Simulation summary

r²SCAN run on GaMo₄Te₄Se₄ (F-43m), (001) in-plane biaxial strain of -1.5% finished: calculated bandgap = 0.00 eV
GGA-PBEsol run on YLaO₂Te (I4mm) finished: conduction-band effective mass = 5.10 mₑ
r²SCAN run on AlIn₂N₂As (P3m1), (0001) in-plane biaxial strain of -2% finished: lattice parameter a = 3.574 angstrom, c-axis lattice parameter = 18.50 angstrom, crystal density = 5.833 g/cc, average nearest-neighbour interatomic distance = 2.108 angstrom, smallest first-neighbour distance of arsenic = 2.334 angstrom, longest As bond length in the first coordination shell = 2.659 angstrom
HSE run on TiNb₈ (I4/mmm), (100) in-plane biaxial strain of -3.6% finished: cell volume per atom = 17.2 Å³ per atom
MACE-MPA-0 (machine-learned potential) run on Al₂Ga₃N₂Sb₃ (I-4m2) (remark: doubtful: it relaxed to a cell whose proportions differ from the given one's by over 8%) finished: cell volume per atom = 20.0 Å³ per atom
HSE06+D3(BJ) run on SnHf₄S₉Te (P3m1) finished: D(E) averaged from about 0.4 eV below to about 0.4 eV above EF = 0.124 states/eV per atom
DFT-LDA run on Li₂MgSiSe₄ (I-42m) finished: calculated bandgap = 2.29 eV
r²SCAN run on CuBa₂F₆ (I4/mmm) finished: lattice parameter a = 4.170 angstrom, c-axis lattice parameter = 15.39 angstrom, crystal density = 5.612 g/cc, average nearest-neighbour interatomic distance = 2.243 angstrom
GGA-PBEsol run on MnSrTeO₆ (P312) finished: elastic stiffness constant C33 = 121.1 GPa, elastic stiffness constant C44 = 43.16 GPa, largest atomic spin magnetic moment = 2.491 μB, isotropic Poisson ratio (VRH) = 0.294, longitudinal wave velocity of the polycrystalline aggregate = 5.857 km s⁻¹, S-wave velocity of the polycrystalline material = 3.161 km s⁻¹
GGA-PBEsol run on AlCoFe₂C (P4/mmm), at 1.5 GPa finished: D(E) averaged from about 0.2 eV below to about 0.2 eV above EF = 0.927 states/eV per atom, spin polarization near the Fermi level = -34.30 %, largest atomic spin magnetic moment = 0.853 μB, E_MAE (easy axis > 0) = -0.027 meV/atom, magnetocrystalline anisotropy energy density (positive for an easy axis) = -0.424 MJ/m³, atomic orbital magnetic moment (most magnetic element) = 0.011 μB
TPSS run on RhSrO₆Br (P312), at the lattice parameters of SrRhO₆I finished: calculated minimum direct band gap = 1.257 eV
r2SCAN+D3(BJ) run on SbSeI (Pnma) finished: lattice parameter a = 8.836 angstrom, length of lattice vector b = 4.139 angstrom, c-axis lattice parameter = 10.53 angstrom, crystal density = 5.653 g/cc, average nearest-neighbour interatomic distance = 2.792 angstrom, smallest first-neighbour distance of selenium = 2.620 angstrom [lab value: a = 8.698, b = 4.127, c = 10.412 Å (structure determination, on the paper's own axes), density 5.88 g/cm³ (298 K, X-ray)]
DD-PBE0 run on C₇H₃ClN₂O₂ (P-1), at 1.5 GPa finished: calculated bandgap = 4.96 eV
r²SCAN run on Li2MgNi3H9 (P-3m1), +3% biaxial strain in the (0001) plane finished: lattice parameter a = 4.731 angstrom, c-axis lattice parameter = 5.487 angstrom, crystal density = 3.486 g/cc, average nearest-neighbour interatomic distance = 1.762 angstrom, smallest first-neighbour distance of lithium = 2.230 angstrom, longest Li bond length in the first coordination shell = 2.367 angstrom
GGA-PBEsol run on Mn₃HgS₂Te₂ (R3m) finished: crystal density = 5.458 g/cc, average nearest-neighbour interatomic distance = 2.512 angstrom, lattice parameter a = 4.179 angstrom, c-axis lattice parameter = 41.33 angstrom, mean distance d_avg of the 4 nearest atoms from the Mn site = 2.523 angstrom
r²SCAN run on RbVN2 (Fd-3m) finished: lowest optical phonon frequency at Γ (imaginary shown as negative) = -98.20 cm^-1
HSE06+D3 run on NbGaF₈ (Cmmm) finished: absorption edge at α = 10 μm⁻¹ = 7.648 eV, reflectance at 589 nm = 4.346 %, n(589 nm) = 1.527, k (589 nm) = 0.000, n(193 nm) = 1.816, k (193 nm) = 0.053
DD-r2SCANH run on C₉H₅F₃MoO₃ (P1), at 2 GPa finished: calculated minimum direct band gap = 5.771 eV
SevenNet-l3i5 (machine-learned potential) run on perovskite YbKF₃ finished: bulk modulus B0 = 55 GPa
DFT-LDA run on epsilon-In₂S₃ finished: calculated bandgap = 0.23 eV [lab value: In2S3 (β, I41/amd): band gap 2.0 eV]
r²SCAN run on PbGe2Si5 (Pmm2), at 4 GPa finished: calculated bandgap = 0.00 eV
HSE run on wurtzite MnTe (P63mc), +2% biaxial strain in the (10-10) plane (remark: not the ground state) finished: largest atomic spin magnetic moment = 4.538 μB [lab value: unstrained MnTe (NiAs type, P63/mmc): ordered moment 5 μB (for Mn)]
GW (G₀W₀@PBEsol) run on NiAs-type NbS finished: calculated bandgap = 0.00 eV
PET-MAD-S 1.6+D3(BJ) (machine-learned potential) run on C₁₄H₄F₆N₄ (P-1) finished: Hill shear modulus = 4.07 GPa, aggregate Young's modulus Y (VRH) = 10.78 GPa, isotropic Poisson ratio (VRH) = 0.326
r²SCAN run on Pd5Zn4Al (P4/mmm) finished: D(E) averaged from about 0.2 eV below to about 0.2 eV above EF = 0.313 states/eV per atom
r²SCAN run on VHfO₄ (C2/m), +2.4% (001) biaxial strain, out-of-plane dimension fixed finished: calculated bandgap = 1.02 eV
HSE run on Cu₂Cd₄S₅O (C2/m), at 7.5 GPa finished: calculated bandgap = 0.00 eV
DFT-LDA run on CuPtRhTi (Pmmm), at 6 GPa finished: cell volume per atom = 13.0 Å³ per atom
r²SCAN run on Mo₂La₂C₃ (C2/m), (100) in-plane biaxial strain of +1.5% (remark: doubtful: the average over energy may be far from the value at the Fermi level itself, and can even change the other way) finished: D(E) averaged from about 0.2 eV below to about 0.2 eV above EF = 0.390 states/eV per atom
HISS run on B2 CoGa (Pm-3m), at 20 GPa finished: D(E) averaged from about 0.2 eV below to about 0.2 eV above EF = 0.221 states/eV per atom, average vF = 4.228 10⁵ m/s
MGGAC run on LiZrRhSn (F-43m) (remark: doubtful) finished: harmonic average of the effective mass of holes over crystal directions = 0.916 mₑ
PBEsol+U run on MoLi₂Se₄ (Fd-3m) finished: bulk modulus B0 = 32 GPa